Calculated properties

Compound & Space group & Case & experiment & Theory & Remark & Result \\
\hline
LaIrAs & I41md & - & - & DFT-PBEsol & - & phonon contribution to the resistivity at room temperature along the best-conducting axis 133.27 μΩ-cm; resistivity anisotropy ρ_max/ρ_min 1.04; electron-phonon resistivity at 77 K in the Ziman approximation 29.42 μΩ-cm; phonon-limited TCR at room temperature 0.34 % per K; τ_Drude(300 K) 4.1 fs; plasma frequency (PBEsol) 2.98 eV \\
PtSe & P42/mmc, tetragonal & - & - & DFT (r2SCAN) & - & calculated VBM–CBM gap 0.20 eV \\
Li2MgS2 & P-3m1, trigonal & - & - & DFT (LDA) & - & absorption length at 30.4 nm (TDDFT) 691.5 nm; absorption length at 58.4 nm (TDDFT) 28.4 nm; reflectivity at 30.4 nm (TDDFT) 0.10 %; reflectivity at 58.4 nm (TDDFT) 5.1 %; attenuation length at λ = 30.4 nm normalized to its value at λ = 58.4 nm 24.3 \\
rock-salt lead monoselenide & Fm-3m, cubic & - & volume 28.45 Å³/atom (120 K, diffraction) & optB88-vdW & - & volume 29.8 Å³/atom \\
NbSe2Cl2 & P-1 & - & - & vdW-DF-cx & - & crystallographic density Dx 4.56 g/cm³; energy relative to competing phases -2 meV atom⁻¹ \\
SrCu2O2 & I41/amd, tetragonal & gap: HSE06, wavelength: 589, thickness: 500 & - & an independent-particle absorption spectrum (r2SCAN, shifted to HSE06's gap) & - & calculated energy of the absorption threshold above the fundamental gap 0.01 eV; 589 nm refractive index 2.35; Δn at 589 nm 0.078 \\
VRu3C & Pm-3m, cubic & - & - & DFT (r2SCAN) & - & absorption length at 30.4 nm (TDDFT) 17.9 nm; absorption length at 58.4 nm (TDDFT) 5.1 nm; reflectivity at 30.4 nm (TDDFT) 0.68 %; reflectivity at 58.4 nm (TDDFT) 30.6 % \\
RaZrO3 & Pm-3m, cubic & - & - & hybrid DFT (HSE06) & - & calculated VBM–CBM gap 4.71 eV \\
RbY3Zn4Te2 & R3m & - & - & DFT (r2SCAN) & - & crystallographic density Dx 5.34 g/cm³; energy relative to competing phases 42 meV atom⁻¹; cohesive energy 3.25 eV/atom; DOS(EF) 0.36 per eV per atom \\
CsNaTe & P4/nmm & - & - & hybrid DFT (HSE06) & - & calculated smallest direct band-gap energy Eg,dir 2.99 eV; calculated SOC-corrected band gap 2.62 eV \\
BaNi2 & P6/mmm, hexagonal & - & - & DFT (r2SCAN) & - & volume 21.6 Å³/atom \\
La4Pt2Au & Fdd2 & - & - & r2SCAN, harmonic & - & softest optical mode frequency at the Γ point (r2SCAN, negative for an unstable mode) 21 1/cm; highest q = 0 phonon frequency from the analytic part of the r2SCAN dynamical matrix 129 1/cm; lowest cell-doubling phonon frequency (r2SCAN, negative if imaginary) 11 1/cm; softest unstable phonon frequency calculated with the r2SCAN functional (negative, or 0 if there is none) 0 1/cm; phonon cutoff frequency from r2SCAN 129 1/cm; avg. phonon freq. (DFT, r2SCAN) 74 1/cm \\
TaNbN2Cl2 & Pmmn & - & - & r2SCAN+rVV10 & - & E_f -1.41 eV/atom \\
K2Be2TeS4 & Cccm, orthorhombic & - & - & r2SCAN+rVV10 & - & volume 23.1 Å³/atom \\
YbSnGe & Cmcm, orthorhombic & - & - & DFT (r2SCAN) & - & calculated VBM–CBM gap 0.00 eV \\
RbNa2BP2 & I4/mmm, tetragonal & - & - & r2SCAN+rVV10 & - & volume 26.0 Å³/atom \\
ScTeBr & Pmmn, orthorhombic & - & - & DFT (r2SCAN) & - & DOS effective mass of electrons mde 2.02 mₑ; minimum directional electron effective mass 0.83 mₑ; heaviest principal electron mass 2.14 mₑ; energy of the next band above the CBM at the same k-point, relative to the CBM 0.00 eV; hole DOS mass 0.91 mₑ; hole effective mass in the lightest direction 0.19 mₑ \\
Cs3LiO & P63/mcm, hexagonal & - & - & r2SCAN, from the optical spectrum & - & Drude plasma frequency 2.39 eV \\
PaTe & Pm-3m, cubic & - & - & r2SCAN+rVV10 & the magnetic order is undecided & magnetization M 0.79 μB/atom \\
lithium magnesium nitride & P4/nmm, tetragonal & - & LiMgN (alloy, Fm-3m): band gap 3.2 eV (photoacoustic spectroscopy) & hybrid DFT (HSE06) & - & calculated VBM–CBM gap 3.49 eV \\
Sr3Hg2Te2 & R-3m, rhombohedral & - & - & DFT (r2SCAN) & - & magnetization M 0.00 μB/atom \\
scandium oxide chloride & Pmmn, orthorhombic & - & - & r2SCAN+D4 & - & εs 8.7 \\
TbRhIn & P-62m, hexagonal & - & - & DFT (r2SCAN) & - & crystallographic density Dx 9.86 g/cm³; energy relative to competing phases 7 meV atom⁻¹; DOS(EF) 0.56 per eV per atom \\
pyrochlore Y2Ge2O7 & Fd-3m & - & - & DFT (r2SCAN) & - & calculated VBM–CBM gap 4.10 eV \\